Calculated properties

When Zr substituting for Ti in dolomite-type BaB2TiO6 (space group R-3) (1 in 4) is calculated with LAK, the computed largest energy gap near the Fermi level is 3.224 eV and the computed electronic gap between occupied and empty levels is 3.224 eV.
When the (100) face of tetragonal AgO4I (space group I-42m) (13.0 Å slab) is calculated with DFT-HSE06 (remark: doubtful: the step to a band edge, which was taken from another method's bands, may not hold here), the computed VBM–CBM gap is 1.48 eV. In experiments on bulk AgO4I (I41/a), the optical gap is 1.69 eV (powder, direct, UV-vis diffuse reflectance).
We ran DFT (LDA) on monoclinic In2AlGaMg2O8 (space group Pm) and found that its computed VBM–CBM gap is 2.06 eV.
When Hf2ZrTiN4 (space group C2/m) is calculated with DFT-r2SCAN, the a is 10.50 Å, the unit cell dimension b is 3.174 Å and the c is 5.496 Å.
We ran MS2 on As substituting for Te in ZrSeTe (space group P-6m2) (25% As) (remark: doubtful: the average over energy may be far from the value at the Fermi level itself, and can even change the other way) and found that its density of states within about 0.4 eV of the Fermi energy is 0.487 states/eV per atom.
When monoclinic CdTiCl6 (space group C2) is calculated with DFT (LDA), the atomic volume is 23.5 Å³ per atom.
We ran rev-vdW-DF2 on HfVTe4 (space group P2/m) and found that its mean interlayer d-spacing is 6.551 Å.
We ran r2SCAN+rVV10 on a neutral missing silver atom (v_{Ag}) in rhombohedral ReAg2Cl6 (space group R-3) (36 atoms/cell) and found that its cell spin magnetic moment is 11 μB and its highest spin moment of any atom is 2.285 μB.
We ran PBE+D3(BJ) on a neutral missing selenium atom (v_{Se}) (site 2 of 3) in monoclinic W4S5Se3 (space group Cm) (24 atoms/cell) and found that its computed largest energy gap near the Fermi level is 0.479 eV and its computed electronic gap between occupied and empty levels is 0.479 eV.
When the (001) face of monoclinic CoNiGeSi (space group P21) (13.6 Å slab) is calculated with DFT-PBE, the density of states within about 0.2 eV of the Fermi energy is 0.411 states/eV per atom.
We ran PET-OMat-S (machine-learned potential) on orthorhombic K4Li2AsP (space group Amm2) and found that its heat of formation is -0.43 eV/atom.
When the (010) surface of WMn2B4 (space group Immm) (4.6 Å film) is calculated with DFT-r2SCAN, the density of states within about 0.2 eV of the Fermi energy is 0.507 states/eV per atom, the spin polarisation in the vicinity of the Fermi level is 30.09 % and the highest spin moment of any atom is 2.943 μB.
When wurtzite InN is calculated with DFT-r2SCAN, the atomic volume is 15.6 Å³ per atom. In the lab, InN (P63mc) shows a volume of 15.39 Å³/atom (diffraction).
When the (100) face of tetragonal ZrTiO4 (space group I-4m2) (3.9 Å slab) is calculated with DFT-PBE, the computed VBM–CBM gap is 3.57 eV. As measured, bulk ZrTiO4 (alloy, Pbcn) has a band gap of 3.65 eV (diffuse reflectance at room temperature).
When substitutional scandium on the zirconium site (Sc_{Zr}) (site 1 of 2) in trigonal ZrSiC2 (space group P3m1) (1 out of 8) is calculated with DFT-PBEsol, the ΔE_sub is 0.78 eV.
We ran GW (G0W0@PBE) on YScTa2O8 (space group P2) and found that its computed VBM–CBM gap is 5.90 eV.